First-principles data

- monoclinic BaAg$_{2}$CuF$_{6}$ (P2$_{1}$/c): HSE largest sphere-integrated Cu moment magnitude 0.82 Bohr magnetons
- rhombohedral Bi$_{2}$NiAlO$_{6}$ (R3): HSE largest sphere-integrated Ni moment magnitude 1.72 Bohr magnetons, largest sphere-integrated O moment magnitude 0.23 Bohr magnetons
- monoclinic CaAg$_{2}$InF$_{8}$ (P2/m): HSE largest sphere-integrated Ag moment magnitude 0.34 Bohr magnetons
- monoclinic La$_{5}$Ti$_{4}$O$_{15}$ (P2$_{1}$/c): HSE largest sphere-integrated Ti moment magnitude 0.32 Bohr magnetons
- pentlandite-type Co$_{8}$PdS$_{8}$: HSE largest sphere-integrated Co moment magnitude 1.88 Bohr magnetons, largest sphere-integrated S moment magnitude 0.13 Bohr magnetons
- triclinic Ni$_{6}$O$_{7}$ (P$\bar{1}$): HSE largest sphere-integrated Ni moment magnitude 1.68 Bohr magnetons, largest sphere-integrated O moment magnitude 0.15 Bohr magnetons
- orthorhombic BaNi$_{2}$In$_{8}$O$_{15}$ (Cmc2$_{1}$): HSE largest sphere-integrated Ni moment magnitude 1.70 Bohr magnetons
- monoclinic Li$_{5}$UO$_{5}$ (C2/m): HSE largest sphere-integrated U moment magnitude 0.85 Bohr magnetons
- orthorhombic Na$_{2}$NiBr$_{4}$ (Cmmm): HSE largest sphere-integrated Ni moment magnitude 1.67 Bohr magnetons
- monoclinic CaNiGe$_{2}$O$_{6}$ (P2$_{1}$/c): HSE largest sphere-integrated Ni moment magnitude 1.71 Bohr magnetons; vs measured: CaNiGe2O6 (C2/c): ordered moment 2.09 μB (for Ni, 1.4 K, neutron powder diffraction)
- trigonal Tl$_{3}$CaCu$_{2}$F$_{9}$ (P$\bar{3}$m1): HSE largest sphere-integrated Cu moment magnitude 0.86 Bohr magnetons
- orthorhombic Fr$_{2}$TiF$_{5}$ (Pmmm): HSE largest sphere-integrated Ti moment magnitude 0.71 Bohr magnetons